Simulation summary

| Crystal | Space group | System | measured | Functional | Cell volume per atom [A^3/atom] |
|---|---|---|---|---|---|
| zinc-blende boron monoarsenide | - | - | volume 13.63 Å³/atom (diffraction) | GFN1-xTB (tight binding) | 13.1 |
| B2Al2N3P | Pmm2 | - | - | DFT-LDA | 9.3 |
| Ir2NiCuAl8 | C222 | - | - | GGA-PBEsol | 14.9 |
| wurtzite-stannite MgCu2SiSe4 | - | uniaxial strain ∥ [100]: -4.5% | unstrained MgCu2SiSe4 (Pmn21): volume 21.98 Å³/atom (293 K, diffraction) | GGA-PBEsol | 21.3 |
| MnCoAl2 | P4/mmm | - | - | GGA-PBE | 12.2 |
| TaO2F | P42/mmc | - | - | GGA-PBE | 15.4 |
| B2 CoAl | Pm-3m | at 6 GPa | - | GGA-PBE | 11.2 |
| MgHgZn2S4 | P3m1 | ordered P3m1 structure with 10% unlike-atom pairs | - | r²SCAN | 21.8 |
| SnCd3Se3Te | P4mm | - | - | DFT-LDA | 24.0 |
| α-quartz germanium(IV) oxide | - | - | volume 13.54 Å³/atom (298 K, diffraction) | PET-OMAD-S (machine-learned potential) | 13.6 |
| GaAl3Sb2As2 | Pm | uniaxial strain ∥ [010]: +1% | - | GGA-PBEsol | 26.0 |
| YAl4BN6 | P3m1 | - | - | GGA-PBEsol | 10.8 |